Calculated properties

Crystal & Symmetry & Theory & Volume [Å³/atom] & measured \\
\hline
TlPdTe & P2$_1$3, #198 & DFT (r2SCAN) & 25 & - \\
Cs$_2$PdAu & P$\bar{3}$m1, #164 & r²SCAN+rVV10 & 37 & - \\
AgZnScSe$_3$ & R3m, #160 & DFT (r2SCAN) & 24 & - \\
NbNiSn & P63mc & DFT (r2SCAN) & 17 & - \\
SrPdGe3 & I4mm & DFT (r2SCAN) & 21 & - \\
SrAlSi & P$\bar{6}$m2, #187 & r²SCAN+rVV10 & 25 & - \\
KSmCu2As2 & P63/mmc & DFT (r2SCAN) & 22 & - \\
strontium oxide & P6$_3$/mmc, #194 & optB86b-vdW & 17 & SrO (Fm-3m): volume 17.18 Å³/atom (diffraction) \\
KNi$_3$Sn$_5$ & P6/mmm, #191 & DFT (PBE) & 25 & - \\
Na$_3$C & P$\bar{3}$, #147 & r²SCAN+rVV10 & 30 & - \\
BaYTe2 & P63/mmc & DFT (r2SCAN) & 35 & - \\
lanthanum iodide & Cmcm, #63 & HSE06+D3 & 37 & - \\
RbInP2S6 & P312 & hybrid DFT (HSE06) & 29 & - \\
Sc$_3$NiC$_4$ & Immm, #71 & r²SCAN+rVV10 & 11 & - \\
Nb$_2$GaSb$_3$ & P$\bar{4}$m2, #115 & DFT (r2SCAN) & 20 & - \\
Zr$_3$I$_4$Br$_2$ & Cm, #8 & vdW-DF-cx & 28 & - \\